tetragonal K<sub>2</sub>Pt [I4/mcm]
functional: HSE06
calculated band gap: 0.00 eV

Ba4CrO5 [Cmcm]
functional: r2SCAN+U
calculated band gap: 1.64 eV

Na2Pt3S4 [R-3m]
functional: HSE06
calculated band gap: 2.32 eV

tetragonal Ce<sub>2</sub>ScSi<sub>2</sub> [P4/mbm]
functional: PBE
calculated band gap: 0.00 eV

trigonal LuAuTe2 [No. 156]
functional: HSE06
calculated band gap: 1.38 eV

rhombohedral VReF<sub>6</sub> [R-3]
functional: r2SCAN+U
calculated band gap: 1.40 eV

rhombohedral Lu<sub>4</sub>CO<sub>2</sub>Se<sub>2</sub> [R-3m]
functional: rev-vdW-DF2
calculated band gap: 0.41 eV

tetragonal Rb<sub>2</sub>AgNbS<sub>4</sub> [I-4]
functional: r²SCAN
calculated band gap: 1.49 eV

KNaHgTe2 [I-4m2]
functional: HSE06
calculated band gap: 0.90 eV

rhombohedral NdPb5Sb4 [No. 166]
functional: r2SCAN+rVV10
remark: 4f levels left out
calculated band gap: 0.00 eV

rhombohedral Ca<sub>2</sub>CoNi<sub>3</sub> [R-3m]
functional: PBE
calculated band gap: 0.00 eV

tetragonal LiBiO<sub>2</sub> [P4mm]
functional: HSE06
calculated band gap: 2.28 eV

trigonal ordered Mg<sub>0.25</sub>Zn<sub>0.75</sub>S [P3m1]
functional: r2SCANh
calculated band gap: 3.28 eV
experimental value: Mg0.25Zn0.75S (alloy, P63mc): band gap 3.95 eV (film, 300 K, optical transmission)

stannite Cu2ZnGeS4 [I-42m]
functional: r²SCAN
calculated band gap: 0.78 eV
experimental value: band gap 2.25 eV (stannite, 300 K, direct)

monoclinic Li<sub>2</sub>FeTiO<sub>4</sub> [Cm]
functional: r2SCAN+U
calculated band gap: 1.25 eV

Li5Cu3Re8O32 [P3]
functional: HSE06
calculated band gap: 3.31 eV

Ca3ZnN4 [P4/nmm]
functional: r²SCAN
calculated band gap: 0.00 eV

rhombohedral Sr<sub>3</sub>W<sub>2</sub>O<sub>9</sub> [R-3c]
functional: r2SCAN+rVV10
calculated band gap: 3.81 eV

Cs2O [Pn-3m]
functional: PBE
calculated band gap: 0.00 eV
experimental value: Cs2O (R-3m): band gap 2.1 eV (n-type, approximate)

hexagonal CsRb<sub>2</sub>As [P6<sub>3</sub>mc]
functional: HSE06
calculated band gap: 0.43 eV

orthorhombic Pa<sub>2</sub>Mo<sub>2</sub>O<sub>11</sub> [Pmm2]
functional: r²SCAN
calculated band gap: 2.17 eV

orthorhombic NaYMn<sub>2</sub>O<sub>6</sub> [Pmc2<sub>1</sub>]
functional: HSE06
calculated band gap: 2.67 eV

YbZrO3 [R-3]
functional: HSE06
calculated band gap: 1.96 eV

tetragonal SrZnF<sub>4</sub> [I4<sub>1</sub>/a]
functional: G0W0 with spin-orbit coupling
calculated band gap: 9.68 eV

high-temperature hexagonal barium aluminate
functional: DD-r2SCANH with spin-orbit coupling
calculated band gap: 7.42 eV
experimental value: BaAl2O4 (P63): band gap 5.8 eV (approximate)

vacancy-ordered double perovskite cesium tellurium bromide [Fm-3m]
functional: HSEsol
calculated band gap: 2.58 eV
experimental value: optical gap 2.2 eV (optical)

TiOSe [P213]
functional: HSE06
calculated band gap: 1.93 eV

orthorhombic rubidium hexafluorophosphate (RbPF<sub>6</sub>) [Cmc2<sub>1</sub>]
functional: HSE06
calculated band gap: 9.88 eV

rhombohedral Ra<sub>2</sub>BiTaO<sub>6</sub> [R-3]
functional: DD-r2SCANH with spin-orbit coupling
calculated band gap: 3.59 eV

orthorhombic sodium tellurite (Na<sub>2</sub>TeO<sub>3</sub>) [Cmc2<sub>1</sub>]
functional: HSE06
calculated band gap: 4.55 eV

MnSiP2 [I-42d]
functional: HSE06
calculated band gap: 2.19 eV

Li4Ni5O10 [C2/m]
functional: r²SCAN
calculated band gap: 0.00 eV